| Compound | Space group | System | Theory | Remark | Result | expt. |
|---|---|---|---|---|---|---|
| Co12IrRu3Nb8 | R-3m | - | DFT (PBEsol) | - | energy of formation -0.19 eV per atom | - |
| Zr2Mg3 | R-3m | substitutional Cd impurity at the Mg site (CdMg) (next to 9 Mg and 3 Zr), 16.7% Cd | DFT (PBEsol) | - | density of states within about 0.4 eV of the Fermi level 0.766 states/eV per atom | - |
| FeC6Sn2N6 | P-3 | sheet, 1 layer | HSE12s+SOC | - | electron affinity 1.44 eV | - |
| MoNb2Hf | P4/mmm | substitutional Cr impurity at the Nb site (CrNb), 1 in 16 | hybrid DFT (HSE06) | - | density of states within about 0.4 eV of the Fermi level 0.889 states/eV per atom | - |
| (110)-oriented Ni4CoFe2 surface | I4/mmm | 8.7 Å film | DFT (PBEsol) | - | work function 4.86 eV | - |
| ScGeTe3 | - | substitutional I impurity at the Te site (ITe) (next to 3 Ge and 3 Sc) in a sheet, 1 in 12 | PET-OMAD-S (machine-learned potential) | - | substitution energy -0.79 eV | - |
| Ti4Ir27Rh | Cmmm | - | SCAN | - | density of states within about 0.4 eV of the Fermi level 0.715 states/eV per atom | - |
| (100)-oriented Ga2InPtLa surface | P4/nmm | 6.6 Å film | DFT (PBEsol) | - | calculated band gap 0.00 eV | - |
| SnZn2GeAs4 | I-4 | substitutional In impurity at the Sn site (InSn), 1 in 5 | DFT (r2SCAN) | doubtful | substitution energy 0.04 eV | - |
| Al3Sc4N7 | Cm | - | HISS | - | calculated widest gap near the Fermi level 2.244 eV; calculated gap between filled and empty levels 2.244 eV | - |
| Hf2SSe3 | P21/m | isolated sheet, 1 layer | HSE06+D3(BJ) | - | calculated smallest direct gap 1.476 eV; hole mass (harmonic mean over directions) 0.205 m_e | bulk Hf2SSe3 (alloy, P-3m1): band gap = 1.35 eV (300 K, optical absorption edge) |
| La3Si2CO9F3 | Amm2 | - | DFT (PBEsol) | doubtful | hole mass (harmonic mean over directions) 7.762 m_e | - |
| Cd3Mg2S3Se2 | Cm | - | hybrid DFT (HSE06) | - | calculated widest gap near the Fermi level 1.923 eV; calculated gap between filled and empty levels 1.923 eV | - |
| 1T-PtS2 | P-3m1 | Co substituting for Pt, 5.56% Co | r2SCAN+rVV10 | - | lattice constant a 3.550 Å; lattice constant c 4.981 Å; mean distance from the doped site to its 6 nearest neighbours 2.283 Å; change in volume per atom -2.945 % | - |
| (11-20)-oriented AlIn3As2Sb2 surface | P3m1 | 10.9 Å film | hybrid DFT (HSE06) | - | electron affinity 3.75 eV | - |
| Ga2Ge2O7 | C2/m | In substituting for Ge, 1 in 6 | DFT (PBEsol) | - | net spin moment of the cell 1 μB; largest spin moment on one atom 0.128 μB | - |
| (101)-oriented Sn2AlTi5 surface | I4/mcm | 11.5 Å film | hybrid DFT (HSE06) | - | density of states within about 0.2 eV of the Fermi level 0.671 states/eV per atom | - |
| (11-20)-oriented HgMnTe2 surface | R-3m | 5.7 Å film | hybrid DFT (HSE06) | - | work function 4.97 eV | - |
| B2NP | Pmc21 | - | HLE17 | - | hole mass (harmonic mean over directions) 0.406 m_e | - |
| Zr3SSe4Te | P3m1 | substitutional P impurity at the S site (PS), 1 in 4 | HSE06+D3(BJ) | doubtful: the average over energy may be far from the value at the Fermi level itself, and can even change the other way | density of states within about 0.4 eV of the Fermi level 0.085 states/eV per atom | - |
| LaFI2 | - | sheet | optB88-vdW | - | calculated widest gap near the Fermi level 2.607 eV; calculated gap between filled and empty levels 2.607 eV | - |
| PtBaTeO6 | P312 | - | hybrid DFT (HSE06) | - | calculated smallest direct gap 4.045 eV | - |
| (001)-oriented Zr3Mg surface | Pmmn | 11.0 Å film | DFT-LDA | - | surface energy 1.50 J/m² | - |
| (100)-oriented CuLuO3 surface | Pnma | 9.1 Å film | hybrid DFT (HSE06) | - | electron affinity 5.20 eV | - |
| GaZn2 | I4/mmm | substitutional In impurity at the Ga site (InGa), 1 in 9 | DFT (r2SCAN) | - | lattice constant a 3.629 Å; lattice constant c 7.429 Å; mean distance from the doped site to its 10 nearest neighbours 2.850 Å; change in volume per atom 2.038 % | - |
| chalcopyrite magnesium silicon diphosphide | - | substitutional Sc impurity at the Mg site (ScMg), 1 in 16 | DD-r2SCANH | doubtful | net spin moment of the cell 1 μB | - |
| (11-20)-oriented NiZrGe surface | P63mc | 6.1 Å film | DFT (r2SCAN) | - | surface energy 2.27 J/m² | - |
| RbHgF2Br | P21/m | - | DFT (r2SCAN) | - | mean electron mass 0.63 electron masses | - |
| Al2Pt4YMg | R-3m | - | DFT (PBEsol) | - | density of states within about 0.2 eV of the Fermi level 0.430 states/eV per atom; shear modulus (Hill average) 49.73 GPa; Young's modulus (Hill average) 133.3 GPa; elastic constant C11 241.4 GPa; elastic constant C12 126.8 GPa; elastic constant C13 103.9 GPa | - |
| GaZnIr2 | Fm-3m | - | hybrid DFT (HSE06) | doubtful | density of states within about 0.4 eV of the Fermi level 0.219 states/eV per atom | - |
| Pd4BaB | Pnma | substitutional Pt impurity at the Pd site (PtPd) (11-fold site), 1 in 16 | hybrid DFT (HSE06) | - | substitution energy -0.14 eV | - |
| FeZr2Hf4As2 | Amm2 | - | DFT (r2SCAN) | - | mean distance from Hf to its 2 nearest neighbours 2.779 Å | - |